crystal & space group & case & theory & remark & enthalpy of formation [eV/atom] & experiment \\
\hline
ordered TaTiSi1.5Ge0.5 & No. 25 & (2+2) SL & GGA-PBE & doubtful: it includes the strain energy of another functional's geometry & -0.35 & - \\
beta-W-type InNb3 & - & - & PET-MAD-S 1.6 (machine-learned potential) & - & -0.06 & - \\
SrPbBiTaO6 & No. 38 & (2+2) SL & MACE-MPA-0 (machine-learned potential) & - & -2.21 & - \\
GaBIn2P4 & No. 115 & (1+1) SL & GGA-PBE & - & -0.06 & - \\
TiGeSi & F222 & - & GGA-PBE & - & -0.47 & - \\
ordered Ta0.5Nb0.5As0.5P0.5 & No. 25 & (2+2) SL & GGA-PBEsol & - & -0.86 & - \\
ordered KCl0.5I0.5 & No. 12 & - & GGA-PBEsol & doubtful: it includes the strain energy of another functional's geometry & -1.77 & - \\
MgScAu6 & P-6m2 & 1 + 1 superlattice & r²SCAN & - & -0.51 & - \\
CoNiAg2Cu4 & P4/mmm & 1 + 1 superlattice & r²SCAN & not the ground state; doubtful: it includes the strain energy of another functional's geometry & 0.20 & - \\
strontium digallide (SrGa2) & No. 141 & - & GGA-PBE & - & -0.47 & - \\
ordered Mg0.25Cd0.25Zn0.5O & No. 115 & (1+1) SL & SevenNet-l3i5 (machine-learned potential) & - & -1.61 & - \\
ScAg2Al & Fm-3m & - & GGA-PBEsol & - & -0.38 & - \\
Li2Ag3Au3 & No. 164 & (2+2) SL & PET-MAD-S 1.6 (machine-learned potential) & - & -0.25 & - \\
Cs2CdPbBr6 & No. 225 & - & GGA-PBE & doubtful: it includes the strain energy of another functional's geometry & -1.47 & - \\
YNiC2 & No. 38 & - & LDA & doubtful: it includes the strain energy of another functional's geometry & -0.40 & - \\
TiPdPtNiSi4 & No. 6 & (1+1) SL & MACE-MPA-0 (machine-learned potential) & - & -0.52 & - \\
InGaSbAs & R3m & - & optB88-vdW & doubtful: it includes the strain energy of another functional's geometry & -0.19 & - \\
PdNiGeSi & No. 6 & - & GGA-PBE & doubtful: it includes the strain energy of another functional's geometry & -0.38 & - \\
Mn3Cu3Sn2 & No. 164 & (2+2) SL & MACE-MPA-0 (machine-learned potential) & - & 0.07 & - \\
CdSiN2 & P3m1 & - & PET-MAD-S 1.6 (machine-learned potential) & - & -0.25 & - \\
PtCoSi2 & No. 26 & - & r²SCAN & doubtful: it includes the strain energy of another functional's geometry & -0.59 & - \\
strontium titanium trioxide (SrTiO3) & No. 99 & - & GGA-PBEsol & - & -3.27 & SrTiO3 (Pm-3m): formation enthalpy -1671 kJ/mol (298 K, Kubaschewski's thermochemical tables) \\
Cd3HgSeSTe2 & P3m1 & 2 + 2 superlattice & PET-MAD-S 1.6 (machine-learned potential) & - & -0.55 & - \\
HfTiCN & No. 6 & (2+2) SL & LDA & doubtful: it includes the strain energy of another functional's geometry & -1.54 & - \\
CsSnICl2 & No. 123 & - & PET-MAD-S 1.6 (machine-learned potential) & - & -1.49 & - \\
BaPbHf2O6 & P4/mmm & - & r²SCAN & - & -3.29 & - \\
Sn4S4SeTe3 & Cm & - & GGA-PBEsol & - & -0.27 & - \\
AgCuNiSn & No. 6 & - & PET-OMat-S (machine-learned potential) & - & 0.03 & - \\
ordered CoGe0.5Si0.5 & No. 31 & - & GGA-PBE & - & -0.35 & - \\
Mo4NiPtAg2 & No. 25 & (2+2) SL & GGA-PBEsol & doubtful: it includes the strain energy of another functional's geometry & 0.21 & - \\
ordered Hf0.5Zr0.5Cl4 & No. 2 & (2+2) SL & PBE+D3(BJ) & - & -1.93 & - \\
wurtzite AlAs & P63mc & - & PET-OMat-S (machine-learned potential) & - & -0.48 & AlAs (F-43m): formation enthalpy -116.3 kJ/mol (298.15 K) \\